Calculated properties

monoclinic ordered Al0.5Ga0.5As (Cm), (010) surface, thickness t = 6.0 Å
functional: DFT-LDA
computed min. direct gap: 1.255 eV

MgCd3S2Te2 (R3m)
functional: r²SCAN
computed min. direct gap: 0.558 eV

hexagonal diamond Si, (0001) surface, 12.7 Å slab, dangling bonds saturated with H
functional: GGA-PBEsol
computed min. direct gap: 1.276 eV
experiment: bulk Si (phase not stated): smallest direct gap 3.4 eV (4 K)

MoO3-II, two-dimensional structure, 3-layer stack
functional: vdW-DF-C09
computed min. direct gap: 2.728 eV
experiment: MoO3 (orthorhombic alpha-MoO3, Pnma): smallest direct gap 3.2 eV (nanostructure, diffuse reflectance spectroscopy)

Al3P2As (Imm2), (010) surface, 17.8 Å film
functional: HSE06@PBE
computed min. direct gap: 2.315 eV

chalcopyrite CdSiAs2 (I-42d), (110) surface, 4.2 Å film
functional: HSE06@PBE
computed min. direct gap: 1.642 eV
experiment: CdSiAs2 (chalcopyrite, I-42d): band gap 1.52 eV (300 K, direct, undoped)

cubic ZnS, (110) surface, thickness t = 5.7 Å
functional: HSE
computed min. direct gap: 3.678 eV
experiment: bulk ZnS (F-43m): band gap 3.7 eV (295 K, optical transmission)

monoclinic ordered In0.5Al0.5P0.25As0.75 (Cm), (010) surface, thickness t = 6.1 Å
functional: HSE06@PBE
computed min. direct gap: 1.137 eV

beta-NaFeO2-type ZnGeN2, (100) surface, thickness t = 5.4 Å
functional: HSE06@PBE
computed min. direct gap: 2.808 eV
experiment: ZnGeN2 (Pna21): band gap 3.4 eV (vapor-liquid-solid grown, photoluminescence)

trigonal CaBe2CS (P3m1), (11-20) surface, thickness t = 3.4 Å
functional: HSE06@PBE
computed min. direct gap: 1.758 eV

fluorite CdF2, (111) surface, thickness t = 12.7 Å
functional: HSE06@PBE
computed min. direct gap: 5.358 eV
experiment: bulk CdF2 (Fm-3m): smallest direct gap 8.7 eV

MgCdTe2 (I-42d), (110) surface, 11.4 Å film
functional: DFT-LDA
computed min. direct gap: 1.776 eV

HfTiO4 (P21/m)
functional: HSE
computed min. direct gap: 5.115 eV

orthorhombic ordered W0.5Mo0.5O3 (Pmc21), two-dimensional structure, 1-layer-thick film
functional: PBE0@PBE
computed min. direct gap: 4.383 eV

MgTe, slab model of the (10-10) surface, thickness: approx. 7 Å
functional: PBE+D3(BJ)
computed min. direct gap: 1.825 eV

tetragonal GeO2 (P43212), (001) surface, thickness t = 7.3 Å
functional: HSE06@PBE
computed min. direct gap: 3.719 eV
experiment: bulk GeO2 (rutile, P42/mnm): band gap 4.68 eV

trigonal Hg3Zn2CdS3Se3 (P31m), (10-10) surface, thickness t = 12.4 Å
functional: r²SCAN+rVV10
computed min. direct gap: 1.297 eV

monoclinic RbK5Cl6 (C2/m), (010) surface, thickness t = 6.7 Å
functional: GGA-PBE
computed min. direct gap: 4.062 eV

monoclinic ordered In0.5Ga0.5S0.5Se0.5 (Cm)
functional: PBE0@PBE
computed min. direct gap: 2.088 eV

SnGeBi4Te8 (Cm)
functional: r²SCAN
computed min. direct gap: 0.272 eV

tetragonal In2AlAs3 (I-4m2), (100) surface, thickness t = 6.4 Å
functional: HSE06@PBE
computed min. direct gap: 1.417 eV

orthorhombic BeCd2SSe2 (Imm2), (010) surface, thickness t = 12.3 Å
functional: GGA-PBE
computed min. direct gap: 1.381 eV

monoclinic ordered Ga0.4Al0.6P0.6As0.4 (Cm), (010) surface, thickness t = 7.8 Å
functional: GGA-PBE
computed min. direct gap: 1.466 eV

InGaAlP3 (Cm), (010) surface, 3.9 Å film
functional: HSE06@PBE
computed min. direct gap: 2.940 eV